Computed values

formula & symmetry & system & measured & theory & calculated band gap [eV] \\
\hline
C15 HfW$_2$ & - & +1% strain along the [111] axis, no transverse cell relaxation & - & PBE & 0.00 \\
calcite CaCO3 & R-3c & - & - & r2SCAN & 5.73 \\
BSb & F-43m & - & - & PBEsol & 0.66 \\
cubic Li$_2$O & Fm-3m, No. 225 & at a pressure of 9 GPa & Li2O (Fm-3m) at ambient pressure: optical gap = 6.6 eV (optical absorption) & HSE06@PBE & 6.87 \\
MAX-phase Ti$_2$CGe & - & - & band gap = 0 eV (a metal, no gap) & LDA (VWN) & 0.00 \\
zinc-blende BAs & - & - & band gap = 1.82 eV (cubic (zinc blende), single crystal, 300 K, UV-visible absorption) & mBJ & 1.75 \\
hexagonal MgB$_2$ & - & +1.6% strain applied along the [0001] axis & unstrained MgB2 (P6/mmm): band gap = 0 eV (a metal, no gap) & LDA & 0.00 \\
rock-salt HfN & Fm-3m, No. 225 & +3% isotropic strain within the (001) plane & unstrained HfN (Fm-3m): band gap = 0 eV (a metal, no gap) & PBEsol & 0.00 \\